Computed values

Q: What does PBEsol give for a Cd_Sb center (8-fold site) in Ce3TiSb5 [No. 193] (1/20 substitution)?
A: The a is 9.170 Å, the unit-cell edge length c is 6.145 Å, the avg. dopant–NN distance (8 neighbors) is 3.242 Å and the lattice volume change on a per-atom basis is -0.351 %.

Task: estimate the r²SCAN result for Pt substituting for Ir in MoIr3 [P63/mmc] (1 in 18).
Answer: a 5.507 Å, unit-cell edge length c 4.395 Å, avg. dopant–NN distance (12 neighbors) 2.747 Å and lattice volume change on a per-atom basis 0.302 %

Task: estimate the r²SCAN result for a Na_Si center in α-quartz SiO2 (with 16.7% sodium) (remark: doubtful: the cell's symmetry or starting geometry may have kept it from a lower structure).
Answer: a 4.890 Å, unit-cell edge length c 6.280 Å, avg. dopant–NN distance (4 neighbors) 2.298 Å and lattice volume change on a per-atom basis 14.31 %

Task: estimate the HSE06+D3 result for HfSe2 [No. 166].
Answer: a 3.737 Å, unit-cell edge length c 19.47 Å, mass per unit volume 7.118 g/cm³, mean nearest-neighbour distance 2.660 Å and average spacing between adjacent layers 6.489 Å
When HfSe2 (P-3m1) is measured, the density is 7.46 g/cm³.

Task: estimate the r²SCAN+D3(BJ) result for BiTe2Br4 [No. 2].
Answer: a 7.225 Å, unit-cell parameter b 7.684 Å and unit-cell edge length c 9.210 Å
In experiments on BiTe2Br4 (P-1), a = 7.26, b = 7.737, c = 9.018 Å (crystal structure analysis, on the paper's own axes).

Task: estimate the r²SCAN result for Nb3Mo [No. 225].
Answer: a 6.511 Å

Q: What does HSE06 give for SrHfV2O8 [C2/m]?
A: The a is 8.869 Å, the unit-cell parameter b is 5.717 Å and the unit-cell edge length c is 7.347 Å.

Task: estimate the r²SCAN+rVV10 result for a Nb_Ge center in alpha-GeS (1/16 substitution).
Answer: a 10.60 Å, unit-cell parameter b 3.603 Å, unit-cell edge length c 4.347 Å, avg. dopant–NN distance (3 neighbors) 2.532 Å and lattice volume change on a per-atom basis -2.058 %